Calculated properties

compound & symmetry & case & method & remark & result & lab value \\
\hline
VFeCoGe & F-43m, no. 216 & - & DFT-PBEsol & - & net magnetic moment 0.49 μB/atom & VFeCoGe (alloy, Im-3m): saturation moment per atom = 0.4481 μB (100 K, magnetization isotherm to 3 T) \\
SrMnSn & P4/nmm, no. 129 & at the lattice parameters of BaMnSn & DFT-HSE06 & - & net magnetic moment 0.00 μB/atom & - \\
ordered Mg0.5Cd0.5Se0.75Te0.25 & Pm, no. 6 & - & SG4 & - & lowest optical phonon at the zone centre (negative if imaginary) 25.15 cm⁻¹ & - \\
HfNbVN3 & Cm, no. 8 & - & DFT-r2SCAN & - & volume 10.5 Å³/atom & - \\
La6As3PSe2 & C2, no. 5 & - & r²SCAN+SOC & - & density of states within about 0.4 eV of the Fermi level 0.341 states/eV per atom; energy of mixing from La3As2Se and La3P2Se in the Immm structure 0.953 meV/atom & - \\
YLiO2 & R-3m, no. 166 & - & EV93 & - & mean electronic relative permittivity 3.257; onset of strong absorption (10 per μm) 4.964 eV; reflectance at 589 nm 9.123 %; refractive index at 589 nm 1.865; extinction coefficient at 589 nm 0.000; refractive index at 193 nm 2.308 & - \\
ordered In0.25Al0.75P0.5Sb0.5 & Cmm2, no. 35 & - & DFT-r2SCAN & - & lowest optical phonon at the zone centre (negative if imaginary) 68.51 cm⁻¹; mean lattice thermal conductivity at 300 K 20.90 W/(m K); mean lattice thermal conductivity at 300 K with a single isotope of each element 21.14 W/(m K) & - \\
ZnIn2SiO6 & R3, no. 146 & - & MACE-MPA-0 (machine-learned potential) & - & lowest optical phonon at the zone centre (negative if imaginary) 88.21 cm⁻¹ & - \\
CrIr3 & P2/m, no. 10 & - & DFT-r2SCAN & not the ground state & formation energy -0.14 eV/atom & - \\
Sc2ZnAl & Fm-3m, no. 225 & - & SOGGA & - & volume 18.4 Å³/atom & - \\
W2TaAl3 & Cmmm, no. 65 & - & DFT-PBEsol & - & computed band gap 0.00 eV & - \\
Ga2O3 & R-3, no. 148 & - & DFT-r2SCAN & - & computed smallest direct gap 3.759 eV & Ga2O3 (β, C2/m): smallest direct gap = 4.9 eV (ARPES) \\
TaRuSi & Cmcm, no. 63 & - & mBEEF & doubtful: it includes the strain energy of another functional's geometry & formation energy -0.50 eV/atom & - \\
ScTaO4 & P2/c, no. 13 & at the lattice parameters of ScBiO4 & DFT-PBEsol & - & lowest optical phonon at the zone centre (negative if imaginary) 91.57 cm⁻¹; mean electronic relative permittivity 5.146; long-wavelength refractive index (mean over directions) 2.269 & - \\
ordered Sr0.25Ca0.75S & P4/mmm, no. 123 & [110] axis strained uniaxially by +0.75% & BEEF-vdW & - & volume 25.1 Å³/atom & - \\
LaPdZnPb2 & I-4m2 & - & DFT-r2SCAN & without LO-TO splitting & highest zone-center phonon frequency 154 cm-1 & - \\
ordered Ba0.5Ca0.5Cu2In & Pmm2, no. 25 & - & DFT-HSE06 & - & volume 22.2 Å³/atom & - \\
Sr2Mg4Pt2SnPb & Amm2, no. 38 & - & N12 & - & volume 24.5 Å³/atom & - \\
ordered Zn0.5Cd0.5Te & P-4m2, no. 115 & 1:1 superlattice & DFT-r2SCAN & - & computed band gap 1.35 eV & - \\
SiO2 & I-42d, no. 122 & [110] axis strained uniaxially by +1% & PET-MAD-S 1.6+D3(BJ) (machine-learned potential) & - & volume 14.7 Å³/atom & unstrained SiO2 (P3221): volume = 12.58 Å³/atom (298 K, diffraction) \\
TaNb2 & P4/mmm & - & DFT-HSE06 & - & density of states within about 0.4 eV of the Fermi level 1.161 states/eV per atom; highest zone-centre vibration of the computed cell 205.5 cm⁻¹ & - \\
ZrTiPd2Cu2In2 & P-4m2 & - & DFT-PBEsol & - & bulk modulus 147 GPa & - \\
Sc6SnSi2Te3 & C2/m, no. 12 & - & PET-OMAD-S (machine-learned potential) & - & volume 23.0 Å³/atom & - \\
AlGaS2 & Cm & - & r²SCAN+D3(BJ) & - & density 3.046 g/cm³; mean distance to the nearest neighbour 2.307 Å; lattice constant a 16.05 Å; lattice constant b 3.585 Å; lattice constant c 9.465 Å; β of the conventional cell 105.0 ° & - \\